{"compound": "Ge3Si11", "space_group": "No. 160", "method": "DFT-PBEsol", "V/N [Å³ per atom]": 21}
{"compound": "GeSi2", "space_group": "No. 164", "system": "external pressure of 0.5 GPa", "method": "DFT-PBEsol", "V/N [Å³ per atom]": 21}
{"compound": "Sn3CdSSe3", "space_group": "No. 160", "method": "DFT-PBEsol", "V/N [Å³ per atom]": 25}
{"compound": "InGa2P2Bi", "space_group": "No. 8", "method": "DFT-r2SCAN", "V/N [Å³ per atom]": 25}
{"compound": "alpha-SrAl2O4", "method": "GAM", "V/N [Å³ per atom]": 14, "measured": "volume 13.71 Å³/atom (diffraction)"}
{"compound": "SiC", "space_group": "No. 44", "system": "external pressure of 16 GPa", "method": "GFN1-xTB (tight binding)", "V/N [Å³ per atom]": 11, "measured": "SiC (R3m) at ambient pressure: volume 10.34 Å³/atom (diffraction)"}
{"compound": "orthorhombic GeS", "space_group": "Pnma", "system": "-0.8% uniaxial strain along [001]", "method": "rVV10", "V/N [Å³ per atom]": 22, "measured": "unstrained GeS (Pnma): volume 20.48 Å³/atom (diffraction)"}
{"compound": "Mo7Ir", "space_group": "Pm-3", "method": "OFR2", "V/N [Å³ per atom]": 15}